Computed values

Within DFT-r2SCAN, NaLi2CoH6 in P-3m1 is found to have an effective mass of holes in the a–b plane of 23 mₑ.
ThLi$_{2}$Rb$_{2}$O$_{4}$ in #12 was studied in r²SCAN+SOC, where its spin splitting ΔE$_{VB}$ equals 0.00 meV, its valence-band spin-splitting coefficient α equals 0.00 eV Å, its SOC-induced conduction-band spin splitting equals 0.00 meV and its spin-splitting parameter α of the conduction band equals 0.00 eV Å.
Within DFT-r2SCAN, Ga$_{4}$RuCo$_{3}$ in #47 is found to have a shear modulus of elasticity of 100 GPa, a Young's modulus of 253 GPa, a Poisson's coefficient ν of 0.26, a crystal density of 9.46 g/cm³, an inverse volume compressibility of 179 GPa and an elastic anisotropy index Aᵁ of 0.22.
Ga$_{2}$InCu in #63 was studied in DFT-r2SCAN, where its heat of formation equals 0.02 eV/atom.
EuCs$_{2}$I$_{4}$ in #139 was studied in r²SCAN+rVV10, where its local magnetic moment on Eu equals 6.91 Bohr magnetons.
Within DFT-r2SCAN, ordered Ta$_{0.75}$Nb$_{0.25}$ in #225 is found to have an average volume per atom of 18.1 Å3/atom.
Within r²SCAN+rVV10, Rb$_{3}$HIBr in #12 is found to have a Bader partial charge averaged over Rb sites of 0.81 e, a Bader partial charge averaged over H sites of -0.78 e, a Bader partial charge averaged over I sites of -0.82 e and a Bader partial charge averaged over Br sites of -0.85 e.
Experiment gives CoPt (P4/mmm) a volume of 13.34 Å³/atom (diffraction). CoPt in C2/m was studied in DFT-r2SCAN, where its average volume per atom equals 13.3 Å3/atom.
Within DFT-r2SCAN, ReGdH$_{9}$ in #194 is found to have an electron occupation of the 1s subshell per hydrogen atom of 1.1 and an occupied H 1s band centre relative to the VBM of -6.19 eV.
Ag7TaS6 in Pc was studied in DFT-r2SCAN, where its Bader partial charge averaged over Ag sites equals 0.39 e, its Bader partial charge averaged over Ta sites equals 2.03 e and its Bader partial charge averaged over S sites equals -0.80 e.
ZnSrSi$_{2}$ in #62 was studied in DFT-r2SCAN, where its NN Si–Si separation equals 2.34 Å, its Zn–Si nearest-neighbor distance equals 2.54 Å and its Sr–Si nearest-neighbor distance equals 3.11 Å.
Sr19In8N7 in Fm-3m was studied in r²SCAN+rVV10, where its PDOS(E$_{F}$) of strontium 4d orbitals per eV per atom of Sr equals 0.20, its PDOS(E$_{F}$) of indium 5s orbitals per eV per atom of In equals 0.001, its PDOS(E$_{F}$) of indium 5p orbitals per eV per atom of In equals 0.23 and its PDOS(E$_{F}$) of nitrogen 2p orbitals per eV per atom of N equals 0.029.
FeCr$_{2}$V$_{3}$ in #123 was studied in DFT-r2SCAN, where its real relative permittivity (n² − k²) at 633 nm equals 9.4 and its ε″(633 nm) equals 25.
Cu2SnGeAs4 in I-4 was studied in DFT-r2SCAN, where its PDOS(E$_{F}$) of copper 3d orbitals per eV per atom of Cu equals 0.40, its PDOS(E$_{F}$) of tin 5s orbitals per eV per atom of Sn equals 0.019, its PDOS(E$_{F}$) of tin 5p orbitals per eV per atom of Sn equals 0.22, its PDOS(E$_{F}$) of germanium 4s orbitals per eV per atom of Ge equals 0.026, its PDOS(E$_{F}$) of germanium 4p orbitals per eV per atom of Ge equals 0.11 and its PDOS(E$_{F}$) of arsenic 4s orbitals per eV per atom of As equals 0.027.
Cu$_{2}$RuMg$_{8}$ in #71 was studied in DFT-r2SCAN, where its real relative permittivity (n² − k²) at 633 nm equals -9.1 and its ε″(633 nm) equals 24.
Within DFT-r2SCAN, Al$_{3}$FeMn$_{2}$ in #123 is found to have a density of states at the Fermi level of 0.48 per eV per atom.